Simulation summary

We ran HSEsol on Mg8Mo16O55Te in P1 and found that its mean atomic volume is 16 Å3/atom. When BiCuO2 in P21/m is calculated with r²SCAN, the mean atomic volume is 16 Å3/atom. We ran r²SCAN on Li3Zn4NbS8 in P2 and found that its mean atomic volume is 20 Å3/atom. We ran HSE on CuV2O6 in P-1 and found that its mean atomic volume is 13 Å3/atom. We ran r²SCAN on Ti2CSb in R-3m and found that its mean atomic volume is 15 Å3/atom. When LiSrBeO(BO3) in P31c is calculated with r²SCAN, the mean atomic volume is 11 Å3/atom. When Bi12MoSb11Te36 in P1 is calculated with r²SCAN+rVV10, the mean atomic volume is 34 Å3/atom. When Ag3AsO4 in I-42m is calculated with r²SCAN, the mean atomic volume is 15 Å3/atom. Measurements on Ag3AsO4 (P-43n) find a volume of 14.31 Å³/atom (diffraction). When HfTa2Fe2CuInSb2 in Imm2 is calculated with r²SCAN, the mean atomic volume is 18 Å3/atom. We ran r²SCAN on YBi2ScO8 in C2/c and found that its mean atomic volume is 13 Å3/atom. When Cs2Zr6Te9 in P-62m is calculated with rev-vdW-DF2, the mean atomic volume is 31 Å3/atom. We ran r²SCAN+rVV10 on Be18Zr19Te18 in Pmm2 and found that its mean atomic volume is 21 Å3/atom.